Calculated properties

monoclinic C6Cl2N4S2 (space group P2_1/c), under 6 GPa pressure; HSE06+D3; lattice parameter along the a axis: 3.426 Å; lattice parameter b: 7.194 Å; c: 14.73 Å; ρ_calc: 2.461 g cm⁻³; average nearest-neighbor distance ⟨dNN⟩: 1.428 Å; smallest first-neighbour distance of sulfur: 1.577 Å; vs expt.: C6Cl2N4S2 (P21/c): a = 3.842, b = 7.434 Å (single crystal, 293 K, single-crystal X-ray diffraction, on the paper's own axes)
hexagonal HoCo3Cu2 (space group P6/mmm); BEEF-vdW; enthalpy of formation: -0.05 eV atom⁻¹
Ga2TeSe (space group P-6m2); MACE-MPA-0+D3(BJ) (machine-learned potential); enthalpy of formation: -0.45 eV atom⁻¹
rhombohedral Mg4Pd3Cd (space group R-3m); PET-OMat-S (machine-learned potential); volume: 17.3 A^3/atom
orthorhombic Fe4Pt3Mn (space group Pmmm); HSE06 (remark: doubtful: the cell isn't fully relaxed); N(E) within ~0.2 eV of EF: 0.280 states/eV per atom; spin polarization near the Fermi level: -38.33 %; largest atomic spin magnetic moment: 4.157 μ_B
tetragonal RuCo4Ga3 (space group P4/mmm); PBEsol; ρ_calc: 9.814 g cm⁻³; average nearest-neighbor distance ⟨dNN⟩: 2.474 Å; lattice parameter along the a axis: 2.689 Å; c: 12.77 Å; average of the 8 shortest interatomic distances from the Ru site: 2.530 Å
monoclinic InGaSe2Te (space group Cm); LDA (remark: doubtful: it includes the strain energy of another functional's geometry); enthalpy of formation: -0.38 eV atom⁻¹
rhombohedral NiTiO3 (space group R3); HSE06 (remark: doubtful: it includes the strain energy of another functional's geometry); configurational energy relative to the ordered R32 structure containing 88% unlike pairs: 16.09 meV/atom
rhombohedral Ga2Ge3S3Te3 (space group R3m); rVV10; volume: 24.8 A^3/atom
cubic V6PdPt (space group Pm-3); OFR2; volume: 13.5 A^3/atom
hexagonal GaNbCN (space group P-6m2); r²SCAN; volume: 10.6 A^3/atom
tetragonal NbPt2Co (space group P4/mmm); PBEsol+DMFT; highest long-lived on-site d-electron moment in the paramagnetic (PM) phase: 0.196 μ_B; maximum equal-time d-shell moment: 1.716 μ_B; effective mass enhancement: 1.275
Cd4SSeTe2 (space group I-42m); HSE06; computed electronic band gap: 1.44 eV
tetragonal NiCu6Al (space group P4/mmm); PBEsol; C33: 210.4 GPa; C44: 99.19 GPa; Poisson's ratio (Hill): 0.333; speed of sound (longitudinal, polycrystalline): 5.458 km s⁻¹; isotropic aggregate VS: 2.734 km s⁻¹; Debye temperature from elastic wave velocities: 404.9 K
LaNi2S4 (space group I41/a), spins alternating (110) planes; r²SCAN (remark: doubtful: the cells may differ in a second way, such as a distortion that only some of them made, so their differences needn't come from the stated change); E − E(FM start): -7.82 meV per Ni atom
cubic TlYbBr3 (space group Pm-3m); r²SCAN+SOC; enthalpy of formation: -1.89 eV atom⁻¹
BaRhF6 (space group R-3m); PBEsol; N(E) within ~0.2 eV of EF: 0.884 states/eV per atom; spin polarization near the Fermi level: -97.16 %; largest atomic spin magnetic moment: 0.662 μ_B
tetragonal CaCoGe (space group P4/nmm), under 9 GPa pressure; r²SCAN; volume: 16.8 A^3/atom
monoclinic FeAlO4 (space group P2_1/c); MACE-MPA-0 (machine-learned potential) (remark: not the ground state); volume: 9.7 A^3/atom
tetragonal MnAgGa2 (space group P4/mmm); MS2; net magnetic moment μ: 0.57 μB per atom
monoclinic Fe3Cu2Co2 (space group C2/m); PBEsol; ρ_calc: 8.899 g cm⁻³; average nearest-neighbor distance ⟨dNN⟩: 2.439 Å; lattice parameter along the a axis: 11.09 Å; lattice parameter b: 2.488 Å; c: 6.023 Å; angle between the a and c axes of the conventional cell: 112.1 °
tetragonal RaAgSF (space group P4/nmm); WC; electron band mass: 0.25 m_0
monoclinic Si6S5 (space group C2/m); PBEsol; ρ_calc: 2.457 g cm⁻³; average nearest-neighbor distance ⟨dNN⟩: 2.204 Å; lattice parameter along the a axis: 5.781 Å; lattice parameter b: 13.18 Å; c: 5.833 Å; angle between the a and c axes of the conventional cell: 90.98 °
monoclinic Fe3PtNi4 (space group C2/m), -4.5% equibiaxial strain in (010); PBEsol+DMFT; computed electronic band gap: 0.00 eV
orthorhombic Hf3GeN (space group Cmcm), ε_biax = +1.6% in the (100) plane, all other strains zero; PET-MAD-S 1.6 (machine-learned potential); strain energy: 9.755 meV/atom; mean in-plane normal stress in the tension-positive convention: 5.803 GPa
trigonal ZnSiSe (space group P3m1); OFR2; N(E) within ~0.2 eV of EF: 0.311 states/eV per atom; average vF: 8.660 10⁵ m/s
MoNi3 (space group R-3m), on the lattice of MoPd3; r²SCAN+rVV10; N(E) within ~0.2 eV of EF: 1.308 states/eV per atom; average vF: 3.040 10⁵ m/s; spin polarization near the Fermi level: -51.86 %; largest atomic spin magnetic moment: 0.899 μ_B
rhombohedral CdAlSbTe (space group R3m); MVS; computed min. direct gap: 2.423 eV
trigonal ordered Hg0.25Zn0.75S (space group P3m1), +2% equibiaxial strain in (0001); Stillinger-Weber (force field); volume: 21.5 A^3/atom
rhombohedral Ti2VNi3 (space group R-3m), uniaxial [1-100] strain of +2%, laterally clamped; PBEsol; N(E) within ~0.2 eV of EF: 1.377 states/eV per atom; strain energy: 4.873 meV/atom; axial stress under uniaxial loading (tensile positive): 5.985 GPa
rhombohedral Hf4Mo (space group R-3m); r²SCAN; volume: 20.6 A^3/atom
cubic Fe3Ge (space group Fm-3m), ferromagnetic configuration; PBEsol; N(E) within ~0.2 eV of EF: 0.776 states/eV per atom; average vF: 2.742 10⁵ m/s; spin polarization near the Fermi level: -18.20 %; largest atomic spin magnetic moment: 2.528 μ_B; vs expt.: Fe3Ge (Pm-3m): ordered moment 2.2 μB (for Fe, magnetization and Mossbauer spectroscopy)